formula & space group & system & functional & result & experiment \\
\hline
LiAlH₄ & P2₁/c & - & HSE06 & calculated band gap 4.7 eV & - \\
Li₂MnIn & Fm-3m & - & r2SCAN & formation energy -0.2 eV/atom & - \\
CsBa₂Th₂NbO₉ & P-3m1 & - & HSE06 & net magnetic moment 0.0 μB/atom & - \\
LiScSe₂ & I-42d & - & r2SCAN & formation energy -1.6 eV/atom & - \\
Rb₄CoS₄ & P-42₁c & - & r2SCAN & calculated band gap 0.8 eV & - \\
CsHf2Se6 & Immm & - & HSE06 & formation energy -1.3 eV/atom & - \\
Sb₂SeS₂ & Pnma & - & HSEsol & formation energy -0.3 eV/atom & - \\
LaAuSn & P-6m2 & no spin & r2SCAN & formation energy -0.9 eV/atom & - \\
BaP₂N₄ & I-4m2 & - & r2SCAN & volume 15 Å³/atom & - \\
NaAgSe & P4/nmm & - & HSEsol & calculated least direct gap 0.85 eV; density 5.48 g/cm³; energy above competing phases 6 meV/atom & - \\
Li₂MnVO₄ & Pc & - & r²SCAN+U & largest atomic moment 3.98 μB; magnetisation 0.00 T; lead of parallel spins over the best other order -21 meV per magnetic atom & - \\
hexagonal Be₃N₂ & - & - & HSE06 & calculated least direct gap 6.17 eV & Be3N2 (Ia-3): band gap 3.8 eV (film, ellipsometry) \\
orthorhombic CsSnBr3 & Pnma & - & HSE06 & calculated least direct gap 2.76 eV & - \\
Na₂GeP₂S₆ & P312 & - & r²SCAN+rVV10 & formation energy -0.7 eV/atom & - \\
CsClO₄ & I4₁/amd & - & r2SCAN & formation energy -0.8 eV/atom & CsClO4 (orthorhombic, Pnma): formation enthalpy -103.86 kcal/mol (298 K) \\
Cs2TaCl6 & Fm-3m & - & rev-vdW-DF2 & formation energy -1.9 eV/atom & formation enthalpy -1711 kJ/mol (single crystal, 298 K) \\